First-principles data

## cubic ZrAg2Ga (space group Fm-3m)
MACE-MPA-0 (machine-learned potential) results
volume: 18.1 Å³/atom

## monoclinic Sc2GeSe4 (space group C2/m)
r2SCAN results
volume: 24.5 Å³/atom

## hexagonal LuS (space group P6_3/mmc)
MACE-MPA-0 (machine-learned potential) results
volume: 20.2 Å³/atom
observed: LuS (Fm-3m): volume 19.12 Å³/atom (diffraction)

## double perovskite Ba2FeMoO6 (space group Fm-3m), -2.4% biaxial strain in the (110) plane
MACE-MPA-0 (machine-learned potential) results
volume: 13.4 Å³/atom
observed: unstrained Ba2FeMoO6 (Fm-3m): volume 13.13 Å³/atom (diffraction)

## monoclinic C7H7NO2S4 (space group P2_1/c)
r²SCAN+D3(BJ) results
volume: 11.8 Å³/atom
observed: volume 11.97 Å³/atom (100 K, diffraction)

## rhombohedral Bi8Te3 (space group R-3m), -1.5% (0001) biaxial strain
r2SCAN results
volume: 35.9 Å³/atom

## XeC2O4F2 (space group C2/m), at 1 GPa
HSE06+D3(BJ) results
volume: 16.4 Å³/atom

## hexagonal GePBr (space group P6_3mc), 3 GPa
CHGNet 0.3.0+D3(BJ) (machine-learned potential) results
volume: 21.4 Å³/atom

## tetragonal Ga2TeS (space group P4/mmm)
LDA results
volume: 20.9 Å³/atom

## eta-TiNi3
LDA results
volume: 10.9 Å³/atom
observed: volume 11.67 Å³/atom (diffraction)

## rhombohedral Ga2AlB2P5 (space group R3m), 14% unlike-species pairs, R3m ordering
PET-OMAD-S (machine-learned potential) results
volume: 16.5 Å³/atom

## rhombohedral Cd4HgSe2Te3 (space group R3m), uniaxially strained by +3.6% along [11-20]
r2SCAN results
volume: 33.0 Å³/atom

## Cr6PdGa (space group Pm-3)
PET-OMat-S (machine-learned potential) results
volume: 12.3 Å³/atom

## tetragonal SrIr2Si2 (space group I4/mmm), uniaxially strained by +3% along [100]
PET-OMAD-S (machine-learned potential) results
volume: 17.7 Å³/atom

## URuSn5 (space group P4/mmm)
PBEsol results
volume: 22.5 Å³/atom

## trigonal Na2BeGeP2 (space group P3m1)
N12 results
volume: 19.0 Å³/atom

## triclinic ZrSeTe (space group P-1)
rev-vdW-DF2 results
volume: 27.7 Å³/atom

## cubic MgGa3 (space group Pm-3m)
HSE06 results
volume: 18.2 Å³/atom

## rhombohedral Ca4Ni4Si3Ge (space group R3), +4.5% (0001) biaxial strain
HISS results
volume: 20.0 Å³/atom

## SrCaS2O8 (space group R-3), +1.6% uniaxial strain along [0001]
PBEsol results
volume: 12.8 Å³/atom

## MnFeHfGa2 (space group I-4m2)
HSE06 results
remark: doubtful
volume: 16.6 Å³/atom

## tetragonal Zr4Ni4LiAg (space group P4/mnc)
r2SCAN results
volume: 16.5 Å³/atom

## trigonal NdAlSi2 (space group P-3m1), +0.8% (0001) biaxial strain
GAM results
volume: 20.3 Å³/atom

## Ni2AuIn2 (space group P3m1), at 4 GPa
HSE06 results
volume: 16.4 Å³/atom

## trigonal Na2Nb2Se3Te (space group P3m1)
LDA results
volume: 20.8 Å³/atom

## Ti5Mo4Ni (space group P4/mmm)
r2SCAN results
volume: 15.3 Å³/atom

## rock-salt YSe
r2SCAN results
volume: 23.9 Å³/atom
observed: volume 23.19 Å³/atom (diffraction)

## InGaAsSb (space group Pmmm)
PBEsol results
volume: 22.5 Å³/atom

## SnCl2O3S2 (space group P3121)
r²SCAN+D3(BJ) results
volume: 19.6 Å³/atom

## NbRh5 (space group Cmmm), -2.4% biaxial strain in the (010) plane
PBEsol results
volume: 13.7 Å³/atom

## tetragonal IrCu7 (space group P4/mmm)
PET-OMat-S (machine-learned potential) results
volume: 12.2 Å³/atom

## orthorhombic BaIrIn2 (space group Cmcm), 1 GPa
r2SCAN results
volume: 25.8 Å³/atom
observed: BaIrIn2 (Cmcm) at ambient pressure: volume 25.71 Å³/atom (diffraction)